First-principles data

Crystal, Symmetry, Method, Lattice constant a [Å], Lattice constant c [Å], measured
tetragonal TlInTe2, I4/mcm, LAK, 8.979, 7.465, "a = 8.48, c = 7.189 Å (tetragonal TlSe-type (B37), powder, X-ray diffraction)"